{"compound": "cubic YBi3O6", "space_group": "Ia-3, #206", "method": "r²SCAN+U", "ρ [g/cm3]": 8.17, "ΔE vs. competing phases [meV atom⁻¹]": 101}
{"compound": "rhombohedral CaNi3O6", "space_group": "R-3, #148", "method": "r²SCAN+U", "net spin moment [Bohr magnetons per atom]": 0.00}
{"compound": "(110) kesterite CZSiS surface", "system": "slab: large", "method": "the study of adsorption in HSE06 (starting from r²SCAN's structures)", "adsorption energy E_ads of CO calculated with the HSE06 hybrid functional [eV]": -0.68}
{"compound": "GdYSiO5", "space_group": "P21/c", "method": "a calculation of Ce³⁺'s light (r²SCAN+U ΔSCF and a learned potential's force constants)", "width of each of the two Ce³⁺ emission bands at 300 K [meV]": 370}
{"compound": "triclinic La7Ni8AuO16(O2)8", "space_group": "P1, #1", "method": "r²SCAN+U", "computed band gap [eV]": 0.77}
{"compound": "HfZnGaAl", "space_group": "Pmmm", "method": "DFT (r2SCAN)", "shear modulus [GPa]": 81, "Young's modulus of elasticity [GPa]": 197}
{"compound": "monoclinic CaGaGeN3", "space_group": "Cc, #9", "method": "hybrid DFT (HSE06)", "net spin moment [Bohr magnetons per atom]": 0.00}
{"compound": "WAs6O12", "space_group": "R-3", "method": "DFT (r2SCAN)", "ρ [g/cm3]": 4.68, "cohesion energy [eV atom⁻¹]": 4.50}
{"compound": "triclinic Ag8CuMg15Ga7TiS32", "space_group": "P1, #1", "method": "r²SCANh", "atomic volume [Å³/atom]": 22.0}
{"compound": "orthorhombic CdBe4Te5", "space_group": "Pmn2_1, #31", "method": "DFT (r2SCAN)", "ρ [g/cm3]": 5.27, "ΔE vs. competing phases [meV atom⁻¹]": 40, "cohesion energy [eV atom⁻¹]": 3.21}
{"compound": "Ga3AlN4", "space_group": "Pm", "system": "interstitial He", "method": "DFT (r2SCAN)", "binding energy Eb of one inserted He atom [eV]": -1.88, "ΔV_rel(He_i) [Å^3]": 3.1, "change in total magnetic moment of the cell on adding one He atom [μB]": 0.00}
{"compound": "orthorhombic LiCuO2", "space_group": "Pnma, #62", "method": "DFT (r2SCAN)", "ρ [g/cm3]": 4.64, "ΔE vs. competing phases [meV atom⁻¹]": 37, "cohesion energy [eV atom⁻¹]": 4.03}
{"compound": "NaZn3GaS5", "space_group": "P212121", "method": "r²SCAN+rVV10", "average surface energy γ_avg of the Wulff particle [J/m2]": 0.64, "surface area fraction of the dominant form on the equilibrium crystal shape [%]": 29, "ECS flatness": 1.14, "elongation of the Wulff shape": 1.01, "ECS sphericity": 0.94, "ΔEf (5 nm particle) [eV atom⁻¹]": -0.894}
{"compound": "Sc2Mg2Zr4Nb2Al9", "space_group": "P-6m2", "method": "DFT (r2SCAN)", "formation energy [eV atom⁻¹]": -0.44}
{"compound": "monoclinic Tl2CeO3", "space_group": "C2/m, #12", "method": "hybrid DFT (HSE06)", "computed band gap [eV]": 2.01}
{"compound": "UZr2C3", "space_group": "C2/m", "method": "DFT (r2SCAN)", "formation energy [eV atom⁻¹]": -0.77}
{"compound": "cubic TaOsIrZn", "space_group": "F-43m, #216", "method": "DFT (r2SCAN)", "ρ [g/cm3]": 17.63, "ΔE vs. competing phases [meV atom⁻¹]": -8, "cohesion energy [eV atom⁻¹]": 6.63, "Fermi-level density of states [per eV per atom]": 0.04}
{"compound": "monoclinic BaTi30Mo6N39", "space_group": "Cm, #8", "method": "DFT (r2SCAN)", "atomic volume [Å³/atom]": 10.2}
{"compound": "NbTe2", "space_group": "Cmc21", "experimental value": "NbTe2 (C2/m): volume = 26.20 Å³/atom (diffraction)", "method": "optB86b-vdW", "atomic volume [Å³/atom]": 26.5}
{"compound": "Gd12Al12O35", "space_group": "P1", "method": "DFT (r2SCAN)", "ρ [g/cm3]": 7.41, "ΔE vs. competing phases [meV atom⁻¹]": 25, "cohesion energy [eV atom⁻¹]": 6.76}
{"compound": "monoclinic K5Hf12N18", "space_group": "P2/m, #10", "method": "DFT (r2SCAN)", "formation energy [eV atom⁻¹]": -1.59}
{"compound": "triclinic Cu5TeS2", "space_group": "P1, #1", "method": "a learned potential, on a structure that the potential relaxed and DFT didn't", "volume after relaxation with a machine-learning interatomic potential instead of DFT [Å³/atom]": 16.44, "formation energy from a machine-learning potential on its own relaxed structure without DFT relaxation [eV atom⁻¹]": -0.136, "ΔE_MLIP vs. competing phases (MLIP-relaxed, not DFT-relaxed) [meV atom⁻¹]": 72}
{"compound": "elpasolite Cs2NaScF6", "space_group": "Fm-3m, #225", "method": "DFT (r2SCAN)", "r2SCAN electronic dielectric constant": 2.29}
{"compound": "LiCdAl3P4", "space_group": "P-43m", "method": "DFT (r2SCAN)", "formation energy [eV atom⁻¹]": -0.63}